Calculated properties

W₆Ta in Fmmm (+1% biaxial strain in the (010) plane) was studied in GFN1-xTB (tight binding), where its strain energy equals 6.238 meV per atom and its average of the two in-plane principal stresses (tension taken as positive) equals 5.551 GPa.

Within rSCAN, ordered In₀.₅Ga₀.₅N in P3m1 is found to have an electron effective mass of 0.07 m0.

In₂CN in P4/mmm was studied in PBE, where its formation energy equals 0.91 eV/atom.

ordered Mg₀.₅Zn₀.₅O in P3m1 (-3% uniaxial strain along [0001]) was studied in GW (G0W0 from LDA), where its calculated minimum direct band gap equals 3.775 eV. Measurements on Mg0.5Zn0.5O (alloy, P63mc) find a band gap of 4.5 eV (film).

HgKCO₃F in P-6m2 was studied in PET-OMat-S (machine-learned potential), where its Hill shear modulus equals 16.25 GPa, its VRH Young's modulus equals 44.20 GPa, its elastic stiffness constant C11 equals 77.04 GPa, its elastic stiffness constant C12 equals 45.66 GPa, its elastic stiffness constant C13 equals 35.14 GPa and its elastic stiffness constant C33 equals 86.41 GPa.

Within LDA, Mn2SeTe in P-6m2 is found to have a mean carrier speed at the Fermi energy of 3.333 10⁵ m/s and a largest local spin magnetic moment μ_spin of 4.149 μ_B.

GeZnO₂ in P4mm was studied in PBE0@PBE, where its calculated minimum direct band gap equals 3.350 eV.

A 2D sheet of H₂MnO₂ (+2% biaxial strain in its plane) was studied in r2SCAN, where its largest local spin magnetic moment μ_spin equals 4.579 μ_B, its strain energy equals 3.512 meV per atom and its average in-plane stress σ_2D (+ tensile, − compressive) equals 1.557 N/m.

Within PBE+U, Nb₂GdRbO₇ in P4/mmm is found to have a magnetization M of 0.64 μB/atom.

Within PET-OMat-S+D3(BJ) (machine-learned potential), In3Sb3Se4Te5 in Cm is found to have a Hill shear modulus of 16.07 GPa and a VRH Young's modulus of 41.91 GPa.

Mn₂BaAs₂ in I4/mmm (at 20 GPa) was studied in SCAN, where its density of states within about 0.2 eV of the Fermi energy equals 0.477 states/eV per atom, its spin polarization near the Fermi level equals -7.39 % and its largest local spin magnetic moment μ_spin equals 2.192 μ_B. Experimentally, Mn2BaAs2 (ThCr2Si2 type, I4/mmm) at ambient pressure has an ordered moment of 3.9 μB (for Mn).

Within MACE-MPA-0 (machine-learned potential), Ni₃PtSiGe₃ in Pm is found to have a Hill shear modulus of 52.72 GPa, a VRH Young's modulus of 139.6 GPa, a Hill-averaged Poisson ratio of 0.324, an isotropic aggregate V_P of 4.731 km/s, an isotropic aggregate V_S of 2.413 km/s and a θ_D from the mean sound velocity of 332.8 K.

TlCr₂ in I4/mmm (+0.5% uniaxial strain along [001]) was studied in r2SCAN, where its cell volume per atom equals 14.9 Å³/atom.

Within LDA, SrYCoO4 in Cmmm (Amm2 order with 67% unlike pairs) is found to have a largest local spin magnetic moment μ_spin of 0.530 μ_B.

Within LDA, MgZnF4 in Cmmm (-1.5% biaxial strain in the (001) plane) is found to have a strain energy of 3.188 meV per atom.

Within PBEsol, In₂BAlN₄ in I-4 (-2% biaxial strain in the (001) plane) is found to have a unit cell dimension a of 4.473 angstrom, a c of 8.740 angstrom, a ρ of 6.143 g/cm^3, an average nearest-neighbor distance of 1.773 angstrom, a distance from indium to the closest atom in its first coordination shell of 2.136 angstrom and a first-shell In bond distance (max.) of 2.163 angstrom.